Calculated properties

formula  space group  system  method  remark  result  experiment
Pb2Sn2HgS5  Cm  +1.5% biaxial strain in the (001) plane  SCAN+rVV10  doubtful  hole mass (harmonic mean over directions) 0.371 m_e  -
Au6InSb  Pmm2  +3% uniaxial strain along [100], other dimensions held  PBEsol  doubtful: the k-mesh, or the interpolation on it, may be too coarse  density of states within about 0.2 eV of the Fermi level 0.309 states/eV per atom  -
tetragonal hafnium tantalum oxide (HfTaO₄)  P4/nmm  15 GPa  r2SCAN  -  volume 10.0 Å³/atom  -
cubic sodium barium zinc antimonide (NaBaZnSb)  F4̄3m  -  r2SCAN  -  mean electron mass 0.21 m_e  -
MnB  Cmcm  +1% biaxial strain in the (001) plane  PBEsol+DMFT  -  largest lasting moment of a d shell in the paramagnet 1.138 μB; largest instantaneous moment of a d shell 2.182 μB; mass enhancement of the quasiparticles 2.775  -
tetragonal intermetallic RhSn₂  I4/mcm  -1% isotropic strain within the (110) plane  r2SCAN  -  density of states within about 0.2 eV of the Fermi level 0.368 states/eV per atom; energy relative to the unstrained cell 2.907 meV/atom; mean in-plane stress, positive in tension -2.280 GPa  -
monoclinic barium strontium scandium fluoride (BaSrSc₂F₁₀)  C2  -  LDA  doubtful  mean electron mass 5.55 m_e  -
NaCl-type plutonium monoantimonide  -  +0.75% isotropic strain within the (001) plane  PBEsol+SOC  -  density of states within about 0.2 eV of the Fermi level 3.493 states/eV per atom; largest spin moment on one atom 4.631 μB; largest orbital moment on one atom, in size 3.006 μB  unstrained PuSb (Fm-3m): ordered moment 0.63 μB (for Pu)
hexagonal tantalum monocarbide (TaC)  P6̄2m  -3% isotropic strain within the (101̄0) plane  r2SCAN  -  density of states within about 0.2 eV of the Fermi level 0.555 states/eV per atom; energy relative to the unstrained cell 21.06 meV/atom; mean in-plane stress, positive in tension -10.65 GPa  -
L10 FeNi  P4/mmm  -  r2SCAN-L  -  volume 11.2 Å³/atom  volume 11.49 Å³/atom (diffraction)
cubic intermetallic Nb₆MnMg  Pm3̄  under uniaxial strain of -2.4% in the [111] direction  PBEsol  doubtful: the average over energy may be far from the value at the Fermi level itself, and can even change the other way  density of states within about 0.2 eV of the Fermi level 0.735 states/eV per atom  -
triclinic C₂H₈Cl₂N₄S₂Zn  P1̄  -  HSE06+D3  doubtful  hole mass (harmonic mean over directions) 5.033 m_e  -
monoclinic C₆H₉N₃S₂  P2₁  0.5 GPa  HSE06+D3(BJ)  -  theoretical smallest direct gap 2.647 eV  -
In5AlN3As3  P3m1  on the lattice of In5AlN3P3  LDA  -  density of states within about 0.4 eV of the Fermi level 0.090 states/eV per atom  -
monoclinic hafnium nickel silicide (HfNiSi₃)  P2/m  -  r2SCAN  -  energy of formation -0.54 eV/atom  -
BiSeBr  P21/m  on the lattice of BiSeI  MVS  -  median energy of the optical transitions 5.100 eV  -